Relaxed structures from a DFT study of interstitial Fe in LaAlO3 (R-3c)

They can include metastable forms and reference structures, such as a clean host or a free molecule. Learned potentials proposed many of the starting structures, and made any amorphous part.

A periodic cell (Al40FeLa40O120, charge +2, atomic moments summing to 1.9 μB), relaxed in r2SCAN:
201
Lattice="-2.6844 -4.6495 13.1107 8.0532 7.7492 8.7405 -13.4219 1.5498 4.3702" pbc="T T T"
La -5.393 0.001 3.307
O -2.822 -0.025 3.296
La 0.019 0.006 3.286
O -1.252 2.173 3.273
O 1.435 2.423 3.25
Al -8.053 1.549 4.378
Al -2.688 1.55 4.361
O -4.119 0.919 5.448
O -2.558 3.122 5.419
O 2.822 3.124 5.444
La -2.684 -1.543 5.477
O -6.796 0.66 5.485
O -1.435 0.676 5.49
O -9.479 0.917 5.468
O 1.253 0.927 5.467
La -5.366 3.102 5.461
La -0.019 3.093 5.454
Al -0.007 -0.002 6.549
Al 2.663 4.629 6.517
Al -10.739 0.004 6.566
Al -5.375 0.004 6.555
O -6.634 -0.913 7.648
O -1.261 -0.924 7.639
O -9.318 -0.676 7.621
O -3.941 -0.663 7.609
La -8.055 1.546 7.649
La -2.699 1.543 7.638
O -3.942 3.731 7.643
O -6.625 3.989 7.625
O -1.264 3.958 7.599
O 4.118 3.962 7.617
O -10.863 1.527 7.692
O -5.503 1.534 7.669
O -0.13 1.51 7.683
O -9.302 3.731 7.663
O 1.417 3.73 7.678
O 2.62 6.151 7.733
Al -8.059 -1.544 8.743
Al -2.687 -1.533 8.735
Al -10.734 3.099 8.749
Al -5.368 3.1 8.732
Al -0.059 3.062 8.72
Fe 4.027 5.424 8.741
O -4.109 -2.149 9.824
O -13.307 0.029 9.781
La -10.735 0.001 9.831
O -7.931 0.026 9.804
La -5.38 0.021 9.825
O -2.552 0.018 9.803
La -0.013 -0.02 9.836
O -1.453 2.445 9.819
O -6.801 2.472 9.826
La -8.028 4.648 9.804
La -2.681 4.642 9.829
O -5.235 4.66 9.798
O -0.005 4.657 9.825
O 1.249 7.094 9.839
O 6.636 7.119 9.803
O -1.417 -2.415 9.858
O -9.488 2.227 9.879
O -4.124 2.218 9.865
O 1.22 2.214 9.902
O -1.434 6.89 9.874
O 3.935 6.887 9.864
La 2.306 4.397 10.149
Al -5.367 -3.028 10.902
Al -2.698 1.54 10.916
Al -8.058 1.554 10.924
Al -5.311 6.168 10.898
Al -0.058 6.23 10.953
Al 5.391 6.22 10.964
O -3.904 -3.764 11.949
O -0.131 -1.569 12.048
La -13.395 -1.538 11.997
La -8.054 -1.532 12.011
La -2.671 -1.53 12.014
O -9.312 0.636 12.028
O -3.947 0.641 12.02
O 1.425 0.599 12.027
O -11.998 0.858 11.977
O -6.632 0.88 11.983
O -1.267 0.865 11.993
La -10.754 3.072 12.021
O -8.184 3.086 12.045
La -5.356 3.092 12.008
O -6.618 5.304 12.012
O -1.281 5.299 12.05
O 4.085 5.27 12.015
O -3.935 5.508 11.976
O 1.367 5.516 12.046
O -5.363 7.742 12.025
La -2.687 7.755 12.022
O -10.85 -1.586 12.06
O -5.484 -1.558 12.051
O 2.517 3.035 12.11
O -2.797 3.073 12.05
La -0.119 3.05 12.111
O -0.133 7.738 12.052
Al -10.735 -0.011 13.114
Al -5.371 0.01 13.107
Al 0.003 -0.017 13.116
Al -8.03 4.591 13.11
Al -2.699 4.655 13.12
Al 2.679 4.649 13.177
O -7.989 6.247 14.118
La -10.751 -3.092 14.212
O -7.922 -3.086 14.177
La -5.352 -3.072 14.2
O -2.553 -3.06 14.168
O -9.474 -0.881 14.239
O -4.107 -0.858 14.245
O -12.159 -0.641 14.201
O -6.794 -0.636 14.194
O -1.422 -0.626 14.212
La -8.051 1.531 14.21
La -2.711 1.537 14.224
La 2.683 1.535 14.203
O -10.622 1.558 14.171
O -5.256 1.586 14.162
O 0.13 1.57 14.171
O -1.436 3.765 14.244
O 3.941 3.771 14.238
O -9.495 3.994 14.22
O -4.122 4.023 14.198
O 1.248 4.028 14.236
La -5.34 6.208 14.195
O -2.585 6.224 14.183
La -0.022 6.203 14.221
O 2.818 6.222 14.182
O -6.803 3.81 14.251
O -4.104 8.44 14.252
Al -8.048 -1.554 15.298
Al -13.408 -1.54 15.305
Al -2.677 -1.548 15.302
Al -10.739 3.028 15.319
Al -5.372 3.103 15.297
Al -0.002 3.098 15.314
O -6.617 -2.228 16.342
O -3.938 2.417 16.348
O -6.634 7.047 16.315
O -9.304 -2.473 16.395
O -14.653 -2.445 16.402
O -11.982 -2.219 16.356
La -10.725 -0.022 16.398
O -8.175 -0.026 16.418
La -5.37 -0.002 16.391
O -2.798 -0.03 16.44
La 0.001 -0.008 16.373
O -6.631 2.178 16.376
O -1.249 2.168 16.398
O -9.314 2.409 16.365
O 1.428 2.428 16.354
La -8.06 4.633 16.407
O -5.495 4.62 16.428
La -2.692 4.65 16.399
O -0.143 4.621 16.439
O 5.239 4.629 16.42
La 2.686 4.665 16.389
O -3.951 6.832 16.39
Al 2.69 1.55 17.414
Al -16.048 -3.062 17.502
Al -8.047 1.543 17.479
Al -2.679 1.552 17.488
Al -5.373 6.197 17.474
O -7.91 3.128 18.523
O -2.557 3.128 18.534
O 2.852 3.164 18.482
La -13.406 -1.544 18.584
O -10.602 -1.535 18.552
O -12.165 0.663 18.613
O -6.788 0.675 18.6
O -1.418 0.702 18.646
O -9.472 0.913 18.574
O -4.1 0.917 18.572
O 1.284 0.93 18.577
La -5.359 3.099 18.564
La 0.007 3.115 18.554
O -4.114 5.332 18.614
O 1.261 5.339 18.597
O -6.803 5.581 18.563
O -1.422 5.571 18.585
Al -8.051 4.65 19.647
Al -10.73 -0.004 19.666
Al -5.367 -0.005 19.656
Al -2.681 4.645 19.665
La 3.064 1.802 20.442
La -8.031 1.546 20.74
O -9.301 3.721 20.726
O 1.443 3.754 20.742
O -1.25 3.939 20.71
O -6.617 3.984 20.718
O -10.871 1.527 20.779
O -5.468 1.525 20.779
La -2.711 1.54 20.767
O -3.93 3.726 20.764
Al -5.354 3.093 21.842
Al -0.023 3.158 21.852
La -7.935 4.699 22.85
O -9.42 2.233 22.916
O -6.772 2.45 22.912
O -5.256 4.675 22.911

A periodic cell (Al40FeLa40O120), relaxed in r2SCAN:
201
Lattice="-2.6844 -4.6495 13.1107 8.0532 7.7492 8.7405 -13.4219 1.5498 4.3702" pbc="T T T"
O 1.428 2.424 3.236
O -2.793 -0.025 3.33
La 0.005 0 3.28
O -1.253 2.176 3.274
Al -2.681 1.549 4.368
Al -8.052 1.55 4.374
O -2.556 3.121 5.42
O 2.794 3.125 5.41
La -2.683 -1.543 5.465
O -6.799 0.659 5.488
O -1.428 0.676 5.503
O -9.477 0.922 5.467
O -4.116 0.923 5.458
O 1.253 0.925 5.465
La -5.37 3.1 5.46
La -0.004 3.1 5.459
Al 2.677 4.636 6.535
Al -10.736 0.004 6.564
Al -5.372 0.003 6.556
Al 0 0.001 6.558
La 5.624 6.362 7.431
O 4.098 3.854 7.548
O -6.632 -0.912 7.649
O -1.258 -0.927 7.647
O -9.314 -0.666 7.626
O -3.94 -0.656 7.622
La -8.052 1.55 7.65
La -2.691 1.546 7.642
O -3.944 3.728 7.642
O 1.391 3.733 7.644
O -6.622 3.991 7.622
O -1.275 3.966 7.605
O -10.866 1.528 7.69
O -5.51 1.535 7.669
O -0.14 1.518 7.684
O -9.306 3.727 7.652
Al -8.058 -1.545 8.742
Al -2.686 -1.541 8.739
Al -10.74 3.1 8.742
Al -5.369 3.1 8.736
Al -0.042 3.079 8.726
Fe 4.027 5.425 8.74
O -4.11 -2.159 9.829
O -13.287 0.022 9.803
La -10.736 0.008 9.839
O -7.924 0.028 9.803
La -5.376 0.015 9.832
O -2.543 0.013 9.811
La -0.005 -0.006 9.834
O -1.446 2.45 9.821
O -6.797 2.47 9.826
La -2.675 4.649 9.831
La -8.052 4.655 9.824
O -5.226 4.655 9.807
O 0.005 4.664 9.816
O 1.25 7.1 9.838
O 6.662 7.117 9.837
O -1.427 -2.435 9.856
O -9.485 2.233 9.879
O -4.118 2.207 9.857
O 1.236 2.212 9.879
O -1.434 6.887 9.868
O 3.955 6.995 9.931
La 2.429 4.488 10.05
Al -5.37 -3.054 10.908
Al -2.691 1.544 10.921
Al -8.051 1.55 10.928
Al -5.327 6.178 10.906
Al -0.041 6.222 10.944
Al 5.376 6.213 10.945
O -3.92 -3.761 11.971
O -10.874 -1.571 12.049
La -8.049 -1.553 12.02
O -5.489 -1.557 12.041
O -0.141 -1.562 12.039
La -13.409 -1.545 12.01
La -2.679 -1.542 12.016
O -9.31 0.629 12.023
O -3.938 0.636 12.021
O 1.426 0.611 12.021
O -11.996 0.877 11.989
O -6.619 0.876 11.982
O -1.257 0.887 11.994
La -10.733 3.107 12.024
La -5.367 3.098 12.015
O -2.807 3.079 12.043
O -6.618 5.299 12.011
O -1.277 5.298 12.04
O 4.099 5.289 12.045
O -3.935 5.513 11.982
O -5.373 7.736 12.034
O -0.143 7.745 12.044
La 2.683 7.744 12.025
La -2.694 7.75 12.019
O 2.537 3.043 12.102
O -8.156 3.06 12.055
La -0.061 3.08 12.067
O 1.375 5.537 12.053
Al -10.74 -0.001 13.113
Al -5.367 0.002 13.108
Al 0.001 -0.007 13.111
Al -8.048 4.623 13.108
Al -2.693 4.653 13.115
Al 2.682 4.652 13.159
La -10.738 -3.097 14.206
O -7.95 -3.059 14.165
La -5.374 -3.107 14.197
O -2.545 -3.067 14.166
O -9.487 -0.875 14.239
O -4.11 -0.876 14.233
O -12.169 -0.635 14.2
O -6.796 -0.629 14.197
O -1.426 -0.622 14.204
La -2.697 1.545 14.212
La 2.686 1.544 14.2
O -10.617 1.558 14.179
La -8.057 1.554 14.201
O -5.231 1.572 14.172
O 0.142 1.572 14.169
O -6.784 3.774 14.225
O -1.428 3.761 14.229
O 3.944 3.768 14.239
O -9.466 3.963 14.22
O -4.111 4.022 14.203
O 1.255 4.026 14.229
O -7.915 6.198 14.203
La -5.365 6.212 14.195
O -2.562 6.221 14.185
La -0.011 6.203 14.211
O 2.823 6.219 14.194
O -4.094 8.435 14.245
Al -2.684 -1.55 15.292
Al -13.415 -1.543 15.3
Al -8.055 -1.549 15.293
Al -10.736 3.055 15.312
Al -5.37 3.103 15.294
Al -0.001 3.099 15.306
O -6.622 -2.232 16.342
O -9.308 -2.47 16.395
O -14.661 -2.449 16.399
O -11.988 -2.206 16.363
La -10.729 -0.012 16.39
O -8.181 -0.027 16.417
La -5.371 -0.008 16.383
O -2.819 -0.021 16.417
La -0.001 -0.006 16.386
O -6.627 2.175 16.379
O -1.256 2.173 16.385
O -9.314 2.413 16.372
O -3.94 2.436 16.36
O 1.426 2.432 16.352
La -8.062 4.649 16.385
O -5.511 4.629 16.417
O -0.149 4.63 16.424
O 5.228 4.629 16.422
La -2.687 4.652 16.394
La 2.682 4.657 16.392
O -3.946 6.829 16.39
O -6.627 7.076 16.36
Al 2.687 1.548 17.432
Al -16.065 -3.078 17.495
Al -8.048 1.545 17.478
Al -2.682 1.552 17.482
Al -5.371 6.199 17.48
O 1.27 0.912 18.547
O -7.904 3.121 18.537
O -2.542 3.122 18.543
O 2.831 3.157 18.489
La -13.414 -1.546 18.579
O -10.596 -1.534 18.551
O -12.166 0.657 18.599
O -6.792 0.667 18.595
O -1.426 0.674 18.601
O -9.474 0.915 18.572
O -4.107 0.921 18.57
La -5.365 3.099 18.567
La 0.008 3.101 18.576
O -4.113 5.314 18.601
O 1.261 5.338 18.589
O -6.797 5.578 18.576
O -1.426 5.576 18.582
Al -10.733 -0.003 19.665
Al -5.37 -0.002 19.656
Al -2.684 4.648 19.667
Al -8.052 4.651 19.655
La -8.042 1.546 20.749
O -9.308 3.724 20.732
O 1.413 3.787 20.741
O -6.625 3.99 20.732
O -1.269 3.977 20.736
O -10.876 1.531 20.766
O -5.491 1.53 20.776
La -2.686 1.541 20.765
O -0.138 1.552 20.757
O -3.942 3.728 20.758
Al -5.36 3.097 21.845
Al -0.005 3.127 21.853
O -9.428 2.213 22.908
O -6.776 2.452 22.921
La -7.993 4.67 22.894
O -5.246 4.671 22.919

A periodic cell (Al40FeLa40O120, charge +1, atomic moments summing to 1 μB), relaxed in r2SCAN:
201
Lattice="-2.6844 -4.6495 13.1107 8.0532 7.7492 8.7405 -13.4219 1.5498 4.3702" pbc="T T T"
O 1.432 2.421 3.241
La -5.383 -0.001 3.297
O -2.809 -0.025 3.315
La 0.012 0.004 3.284
O -1.252 2.173 3.275
Al -2.686 1.55 4.365
Al -8.055 1.55 4.377
O -2.56 3.124 5.416
O 2.808 3.125 5.425
La -2.686 -1.542 5.474
O -6.801 0.66 5.49
O -1.434 0.678 5.499
O -9.481 0.921 5.468
O -4.12 0.921 5.453
O 1.251 0.927 5.466
La -5.37 3.102 5.461
La -0.013 3.094 5.458
Al 2.664 4.629 6.522
Al -10.738 0.004 6.565
Al -5.376 0.003 6.557
Al -0.005 -0.001 6.554
La 5.692 6.388 7.39
O -1.26 -0.929 7.644
O -9.315 -0.673 7.62
O -3.941 -0.662 7.614
La -8.055 1.549 7.65
La -2.698 1.544 7.639
O -3.942 3.727 7.643
O 4.115 3.922 7.575
O -6.623 3.989 7.621
O -1.27 3.958 7.599
O -6.633 -0.916 7.652
O -10.863 1.525 7.695
O -5.508 1.532 7.671
O -0.136 1.509 7.688
O -9.303 3.729 7.659
O 1.403 3.722 7.658
O 2.573 6.158 7.705
Al -8.06 -1.546 8.744
Al -2.688 -1.539 8.738
Al -10.737 3.099 8.746
Al -5.369 3.098 8.734
Al -0.051 3.068 8.723
Fe 4.026 5.424 8.741
O -4.114 -2.157 9.826
O -13.301 0.027 9.791
La -10.739 0.004 9.835
O -7.932 0.027 9.803
La -5.38 0.014 9.828
O -2.551 0.015 9.806
La -0.009 -0.013 9.836
O -1.452 2.447 9.819
O -6.802 2.472 9.826
La -8.04 4.65 9.815
La -2.679 4.644 9.829
O -5.23 4.656 9.8
O -0.007 4.664 9.816
O 1.241 7.101 9.84
O 6.649 7.125 9.823
O -1.426 -2.424 9.861
O -9.488 2.23 9.882
O -4.123 2.212 9.864
O 1.226 2.217 9.893
O -1.441 6.89 9.878
O 3.937 6.926 9.907
La 2.359 4.46 10.091
Al -5.37 -3.05 10.908
Al -2.695 1.54 10.919
Al -8.056 1.552 10.926
Al -5.316 6.17 10.901
Al -0.054 6.228 10.95
Al 5.388 6.219 10.96
O -3.912 -3.767 11.959
O -5.488 -1.563 12.049
O -0.135 -1.565 12.045
La -13.404 -1.542 12.005
La -8.053 -1.545 12.015
La -2.676 -1.537 12.016
O -9.309 0.631 12.027
O -3.942 0.635 12.022
O 1.427 0.607 12.025
O -11.996 0.864 11.979
O -6.625 0.876 11.979
O -1.26 0.874 11.99
La -10.745 3.09 12.024
La -5.358 3.091 12.011
O -2.8 3.073 12.048
O -6.612 5.297 12.011
O -1.276 5.295 12.048
O 4.098 5.276 12.035
O -3.93 5.508 11.974
O 1.372 5.53 12.048
O -5.365 7.734 12.035
La -2.692 7.754 12.022
O -10.86 -1.582 12.058
O 2.53 3.043 12.104
O -8.171 3.075 12.052
La -0.085 3.064 12.089
O -0.14 7.742 12.051
Al -10.737 -0.005 13.114
Al -5.371 0.005 13.108
Al 0.001 -0.012 13.113
Al -8.033 4.608 13.106
Al -2.696 4.653 13.117
Al 2.679 4.65 13.167
O -7.943 6.24 14.147
La -10.75 -3.092 14.211
O -7.936 -3.075 14.171
La -5.361 -3.09 14.197
O -2.55 -3.06 14.164
O -9.482 -0.877 14.242
O -4.112 -0.865 14.243
O -12.166 -0.636 14.2
O -6.798 -0.632 14.194
O -1.427 -0.621 14.208
La -8.054 1.543 14.208
La -2.704 1.542 14.217
La 2.684 1.54 14.202
O -10.619 1.562 14.172
O -5.248 1.581 14.164
O 0.134 1.572 14.169
O -6.797 3.797 14.244
O -1.436 3.764 14.242
O 3.937 3.77 14.244
O -9.483 3.993 14.215
O -4.119 4.024 14.199
O 1.247 4.027 14.229
La -5.351 6.21 14.194
O -2.577 6.223 14.182
La -0.016 6.203 14.216
O 2.818 6.221 14.188
O -4.101 8.44 14.253
Al -8.052 -1.553 15.296
Al -13.413 -1.541 15.302
Al -2.681 -1.549 15.297
Al -10.738 3.05 15.314
Al -5.372 3.103 15.296
Al -0.002 3.098 15.31
O -6.619 -2.231 16.34
O -3.937 2.424 16.349
O 1.43 2.429 16.348
O -6.627 7.059 16.334
O -9.306 -2.473 16.396
O -14.656 -2.448 16.403
O -11.985 -2.213 16.357
La -10.729 -0.015 16.393
O -8.177 -0.027 16.419
La -5.37 -0.005 16.387
O -2.807 -0.028 16.432
La -0.001 -0.007 16.378
O -6.627 2.175 16.38
O -1.251 2.168 16.394
O -9.311 2.414 16.363
La -8.064 4.645 16.396
O -5.501 4.623 16.425
La -2.69 4.649 16.399
O -0.145 4.622 16.435
O 5.233 4.627 16.423
La 2.681 4.658 16.391
O -3.947 6.828 16.392
Al 2.687 1.549 17.425
Al -16.057 -3.069 17.499
Al -8.048 1.545 17.478
Al -2.682 1.551 17.485
Al -5.373 6.197 17.478
O -7.91 3.126 18.528
O -2.555 3.125 18.538
O 2.837 3.156 18.488
La -13.411 -1.544 18.582
O -10.601 -1.532 18.55
O -12.167 0.662 18.608
O -6.793 0.673 18.601
O -1.428 0.689 18.629
O -9.476 0.916 18.57
O -4.108 0.92 18.57
O 1.269 0.922 18.557
La -5.365 3.099 18.564
La 0.007 3.104 18.568
O -4.118 5.324 18.613
O 1.256 5.335 18.6
O -6.804 5.581 18.568
O -1.428 5.574 18.583
Al -10.733 -0.003 19.666
Al -5.37 -0.005 19.656
Al -2.684 4.645 19.667
Al -8.053 4.65 19.652
La -8.038 1.544 20.746
O -9.302 3.721 20.733
O 1.428 3.756 20.747
O -6.62 3.984 20.721
O -1.258 3.951 20.719
O -10.873 1.528 20.775
O -5.478 1.525 20.78
La -2.705 1.539 20.767
O -3.935 3.724 20.764
Al -5.359 3.096 21.845
Al -0.022 3.141 21.857
O -9.427 2.218 22.914
O -6.779 2.454 22.914
La -7.97 4.686 22.875
O -5.255 4.675 22.914

A periodic cell (Al40FeLa40O120, charge +3, atomic moments summing to 2.9 μB), relaxed in r2SCAN:
201
Lattice="-2.6844 -4.6495 13.1107 8.0532 7.7492 8.7405 -13.4219 1.5498 4.3702" pbc="T T T"
La -5.406 0.008 3.328
O -2.836 -0.015 3.282
La 0.028 0.012 3.289
O -1.255 2.179 3.274
O 1.435 2.425 3.26
Al -8.054 1.549 4.378
Al -2.691 1.553 4.362
O -4.119 0.915 5.447
O -2.558 3.118 5.426
La -2.685 -1.544 5.488
O -6.793 0.657 5.478
O -1.435 0.673 5.481
O -9.477 0.908 5.464
O 1.255 0.92 5.467
La -5.367 3.104 5.463
La -0.028 3.087 5.452
O 2.836 3.114 5.458
Al -0.012 -0.006 6.546
Al 2.649 4.616 6.491
Al -10.737 0.005 6.565
Al -5.376 0.003 6.557
O -6.637 -0.91 7.647
O -1.266 -0.921 7.636
O -9.321 -0.677 7.624
O -3.944 -0.664 7.61
La -8.055 1.543 7.647
La -2.702 1.543 7.637
O -3.945 3.74 7.647
O -6.629 3.991 7.632
O -1.266 3.958 7.601
O 4.107 4.008 7.644
O -10.864 1.53 7.684
O -5.502 1.537 7.665
O -0.128 1.51 7.676
O -9.303 3.734 7.664
O 1.421 3.734 7.681
O 2.672 6.115 7.763
Al -8.058 -1.542 8.743
Al -2.688 -1.531 8.736
Al -10.73 3.096 8.749
Al -5.368 3.099 8.732
Al -0.066 3.056 8.715
Fe 4.027 5.424 8.741
O 5.382 4.733 9.718
O -4.108 -2.149 9.824
O -13.313 0.027 9.779
La -10.735 -0.005 9.826
O -7.931 0.019 9.811
La -5.382 0.023 9.824
O -2.556 0.016 9.806
La -0.017 -0.025 9.838
O -1.454 2.439 9.816
O -6.801 2.466 9.824
La -8.016 4.639 9.783
La -2.685 4.64 9.829
O -0.016 4.65 9.831
O -5.246 4.655 9.809
O 3.947 6.84 9.837
O 1.27 7.076 9.832
O 6.633 7.113 9.8
O -1.412 -2.411 9.855
O -9.487 2.218 9.872
O -4.124 2.22 9.863
O 1.216 2.207 9.902
O -1.423 6.894 9.867
La 2.261 4.363 10.186
Al -5.368 -3.019 10.9
Al -2.7 1.538 10.914
Al -8.061 1.554 10.921
Al -5.309 6.167 10.898
Al -0.06 6.231 10.953
Al 5.405 6.232 10.989
O -3.901 -3.757 11.95
O -5.489 -1.555 12.049
O -0.128 -1.567 12.045
La -13.389 -1.537 11.993
La -8.056 -1.522 12.006
La -2.667 -1.526 12.013
O -9.316 0.642 12.028
O -3.954 0.648 12.018
O 1.424 0.598 12.026
O -12.003 0.851 11.979
O -6.641 0.888 11.989
O -1.273 0.861 11.996
La -10.768 3.048 12.017
O -8.198 3.101 12.03
La -5.349 3.087 12.006
O -2.795 3.075 12.047
O -6.638 5.322 12.019
O -1.288 5.308 12.049
O 4.085 5.271 12.006
O -3.946 5.504 11.983
O -5.353 7.748 12.02
O -0.123 7.743 12.042
La -2.684 7.759 12.022
O -10.841 -1.59 12.058
La -0.139 3.039 12.124
O 2.513 3.03 12.115
O 1.361 5.511 12.053
Al -10.732 -0.015 13.115
Al -5.374 0.015 13.106
Al 0.004 -0.019 13.115
Al -8.025 4.572 13.108
Al -2.7 4.655 13.119
Al 2.68 4.649 13.185
La -10.757 -3.088 14.213
O -7.908 -3.101 14.191
O -2.556 -3.061 14.175
La -5.338 -3.049 14.205
O -9.465 -0.889 14.232
O -4.103 -0.852 14.242
O -12.152 -0.649 14.203
O -6.79 -0.643 14.193
O -1.418 -0.63 14.215
La -8.05 1.521 14.215
La -2.716 1.536 14.228
La 2.681 1.531 14.203
O -10.617 1.554 14.173
O -5.265 1.589 14.163
O 0.127 1.568 14.174
O -1.434 3.767 14.241
O 3.946 3.772 14.233
O -9.496 4.006 14.214
O -4.121 4.017 14.197
O 1.251 4.024 14.24
La -5.312 6.206 14.197
O -2.595 6.221 14.186
La -0.025 6.199 14.222
O 2.818 6.22 14.184
O -4.102 8.44 14.249
O -6.806 3.83 14.256
Al -8.045 -1.555 15.3
Al -13.406 -1.539 15.306
Al -2.673 -1.545 15.305
Al -10.738 3.018 15.321
Al -5.373 3.105 15.298
Al -0.002 3.098 15.313
O -6.619 -2.22 16.35
O -3.943 2.414 16.349
O -6.636 7.034 16.305
O -9.305 -2.467 16.396
O -14.652 -2.439 16.405
O -11.983 -2.221 16.358
La -10.725 -0.024 16.399
O -8.176 -0.021 16.41
La -5.371 0.003 16.395
O -2.793 -0.028 16.442
La 0 -0.006 16.363
O -6.635 2.186 16.376
O -1.251 2.172 16.4
O -9.315 2.412 16.366
O 1.423 2.426 16.359
La -8.056 4.62 16.429
O -5.489 4.621 16.428
La -2.694 4.648 16.401
O -0.142 4.621 16.438
O 5.242 4.63 16.417
La 2.687 4.666 16.388
O -3.955 6.836 16.388
Al 2.689 1.549 17.407
Al -16.041 -3.057 17.506
Al -8.048 1.541 17.479
Al -2.681 1.553 17.487
Al -5.371 6.195 17.474
O -7.911 3.127 18.523
O -2.564 3.128 18.534
La 0.003 3.127 18.532
O 2.856 3.168 18.477
La -13.403 -1.544 18.585
O -10.604 -1.538 18.556
O -12.162 0.662 18.611
O -6.785 0.676 18.597
O -9.469 0.909 18.574
O -4.098 0.912 18.574
O 1.285 0.927 18.585
La -5.358 3.099 18.563
O -4.11 5.334 18.613
O 1.262 5.335 18.595
O -6.801 5.576 18.562
O -1.417 5.562 18.585
O -1.416 0.714 18.656
Al -8.051 4.649 19.648
Al -10.73 -0.005 19.665
Al -5.369 -0.006 19.656
Al -2.68 4.643 19.664
La 3.109 1.835 20.406
La -8.028 1.548 20.738
O -9.304 3.724 20.722
O 1.443 3.741 20.747
O -1.246 3.919 20.705
O -6.619 3.982 20.72
O -10.871 1.528 20.778
O -5.457 1.527 20.776
La -2.74 1.543 20.765
O -3.932 3.731 20.764
Al -5.352 3.094 21.843
Al -0.028 3.177 21.854
La -7.915 4.709 22.838
O -9.414 2.237 22.908
O -6.765 2.44 22.912
O -5.258 4.673 22.915

A periodic cell (Al16FeLa16O48, charge +2, atomic moments summing to 1.9 μB), relaxed in r2SCAN with forces of up to 0.12 eV/Å left:
81
Lattice="-5.3688 3.0997 8.7405 -5.3688 -3.0997 -8.7405 0 -6.1993 8.7405" pbc="T T T"
La -5.373 -3.086 -5.476
Al -5.394 -6.166 -4.341
O -4.105 -2.284 -3.357
O -5.462 -4.604 -3.348
O -6.796 -2.299 -3.136
Al -5.38 -3.107 -2.189
O -3.982 -3.939 -1.236
La -2.758 -1.493 -1.182
La -5.368 -6.184 -1.097
La -8.06 -1.529 -1.111
O -6.644 -3.874 -0.998
O -5.262 -1.572 -1.049
Al -5.371 -9.229 -0.022
Al -8.027 -4.66 -0.038
Al -2.736 -4.666 -0.023
O -5.47 -7.696 1.035
O -4.109 -5.377 1.018
O -2.827 -3.021 0.99
O -6.798 -0.762 1.008
O -1.473 -0.693 0.974
O -8.185 -3.062 1.057
La -5.363 -3.089 1.095
O -6.778 -5.37 1.241
O -9.497 -0.72 1.206
O -4.133 -0.7 1.239
Al -5.318 -6.217 2.162
Fe -9.395 -3.862 2.18
Al -8.028 -1.493 2.186
Al -2.734 -1.509 2.2
O -3.918 -7.025 3.123
O -1.275 -2.356 3.123
O -6.627 -2.39 3.157
La -2.689 -4.637 3.268
O -9.313 -2.367 3.33
O -3.944 -2.347 3.344
O -7.959 -0.04 3.328
La -5.371 0.015 3.282
O -2.583 -0.03 3.327
O -6.58 -7.031 3.39
O -5.227 -4.704 3.372
La -7.65 -4.868 3.57
Al -5.316 -3.06 4.385
Al -2.682 1.501 4.385
O -2.788 -6.154 5.411
O -1.406 -3.852 5.361
O -5.452 -1.49 5.383
O -4.103 0.802 5.37
O -8.118 -6.202 5.486
La -5.292 -6.232 5.545
O -6.716 -3.828 5.483
La -8.041 -1.538 5.472
La -2.681 -1.539 5.461
O -6.786 0.841 5.549
O -9.446 -3.823 5.579
O -4.069 -3.786 5.598
Al -5.368 0.01 6.488
Al -8.054 -4.637 6.616
Al -2.672 -4.618 6.551
O -1.257 -5.427 7.499
O -3.974 -0.803 7.523
O -6.636 -5.468 7.554
La -5.381 -3.086 7.631
O -6.704 -0.8 7.621
O -5.303 1.576 7.616
O -9.32 -5.43 7.732
O -3.949 -5.441 7.718
O -7.968 -3.138 7.722
O -2.59 -3.122 7.71
Al -5.376 -6.184 8.757
La -5.774 0.243 9.534
La -8.053 -4.644 9.822
O -5.462 -4.586 9.774
La -2.678 -4.638 9.837
O -4.107 -2.259 9.773
O -6.794 -2.237 9.947
Al -5.393 -3.133 10.917
O -3.923 -3.908 11.896
O -5.235 -1.563 12.045
O -6.622 -3.865 12.095
Al -8.045 -4.641 13.087
La -5.362 -3.099 14.213

A periodic cell (Al16FeLa16O48, charge +3, atomic moments summing to 2.9 μB), relaxed in r2SCAN:
81
Lattice="-5.3688 3.0997 8.7405 -5.3688 -3.0997 -8.7405 0 -6.1993 8.7405" pbc="T T T"
La -5.379 -3.091 -5.49
Al -2.701 -1.563 -4.391
O -5.485 -4.602 -3.334
O -4.117 -2.267 -3.342
O -6.812 -2.257 -3.165
Al -5.34 -3.115 -2.271
La -8.478 -1.299 -1.482
O -3.963 -3.916 -1.208
La -5.354 -6.225 -1.117
La -2.653 -1.548 -1.113
O -6.635 -3.834 -0.993
O -5.357 -1.634 -0.99
Fe -6.716 -2.318 -0.025
O -8.071 -3.003 0.947
O -6.796 -0.805 0.948
O -5.484 -7.707 1.029
O -4.032 -5.472 1.025
O -2.657 -3.074 1.036
O -1.431 -0.712 1.017
O -6.763 -5.35 1.207
O -9.468 -0.722 1.161
O -4.115 -0.75 1.209
La -4.952 -3.338 1.441
Al -5.377 -6.256 2.188
Al -8.091 -1.522 2.226
Al -2.639 -1.51 2.186
O -3.963 -7.061 3.14
O -6.619 -2.378 3.122
O -1.239 -2.342 3.139
O -6.642 -6.998 3.333
La -8.056 -4.657 3.266
La -2.576 -4.705 3.319
O -9.314 -2.369 3.297
O -7.948 -0.033 3.288
La -5.359 0.015 3.27
O -2.599 -0.036 3.322
O -5.225 -4.723 3.363
O -3.899 -2.38 3.368
Al -10.731 -3.073 4.347
Al -5.375 -3.092 4.414
O -8.209 -6.114 5.334
O -4.164 0.845 5.331
La -5.376 -6.178 5.432
O -2.773 -6.148 5.38
O -6.789 -3.839 5.365
O -1.42 -3.841 5.37
La -8.049 -1.546 5.445
O -5.461 -1.502 5.376
La -2.705 -1.548 5.429
O -9.469 -3.772 5.558
O -4.115 -3.811 5.611
O -6.825 0.804 5.556
Al -8.055 -4.579 6.508
Al -2.704 -4.633 6.548
Al -5.425 -0.028 6.511
O -6.669 -5.488 7.489
O -1.306 -5.447 7.513
O -3.948 -0.784 7.49
La -5.383 -3.084 7.63
O -3.963 -5.486 7.688
O -9.4 -5.364 7.672
O -7.945 -3.131 7.671
O -2.575 -3.112 7.679
O -6.631 -0.824 7.681
O -5.407 1.538 7.658
Al -0.062 -6.161 8.745
Al -5.338 -6.128 8.718
Al -8.002 -1.575 8.692
Al -2.726 -1.609 8.72
La -2.68 -4.652 9.807
La -8.074 -4.61 9.815
O -5.489 -4.623 9.757
O -4.1 -2.251 9.75
La -5.409 0.011 9.81
O -6.758 -2.287 9.926
Al -5.36 -3.103 10.89
O -3.948 -3.927 11.826
O -6.643 -3.894 12.069
O -5.289 -1.588 12.059
Al -2.688 -4.645 13.024
La -5.489 -3.029 14.117
